Calculated properties

Formula; Symmetry; System; Theory; Result; expt.
YIn2AlN4; I4/mmm; at 2 GPa; DFT-PBE; "lattice constant a 4.709 Å; lattice constant c 8.925 Å; density 6.738 g/cm³; mean distance to the nearest neighbour 2.157 Å; shortest distance from Y to its first shell of neighbours 2.355 Å; longest distance from Y to its first shell of neighbours 2.471 Å"; -
orthorhombic perovskite calcium titanate; -; -0.5% strain applied along the [001] axis; DFT-PBEsol; "lattice constant a 5.441 Å; lattice constant b 7.593 Å; lattice constant c 5.304 Å; density 4.121 g/cm³; mean distance to the nearest neighbour 2.021 Å; shortest distance from Ca to its first shell of neighbours 2.315 Å"; "CaTiO3 (orthorhombic GdFeO3-type perovskite, Pnma): a = 5.38, b = 5.443, c = 7.641 Å (single crystal, 300 K, Pbnm setting, single-crystal X-ray diffraction, on the paper's own axes); unstrained CaTiO3 (Pnma): density = 3.98 g/cm³ (298 K)"
zinc-blende InSb; F-43m; at 4 GPa; DFT-PBE; "lattice constant a 6.449 Å; density 5.859 g/cm³; mean distance to the nearest neighbour 2.792 Å; shortest distance from In to its first shell of neighbours 2.792 Å; longest distance from In to its first shell of neighbours 2.792 Å; change in volume -8.400 %"; "InSb (F-43m) at ambient pressure: density = 5.8 g/cm³; InSb (cubic, F-43m) at ambient pressure: a = 6.48 Å"
wurtzite aluminum phosphide; P63mc, #186; -; DFT-PBE; "lattice constant a 3.891 Å; lattice constant c 6.387 Å; density 2.299 g/cm³; mean distance to the nearest neighbour 2.384 Å"; AlP (F-43m): density = 2.42 g/cm³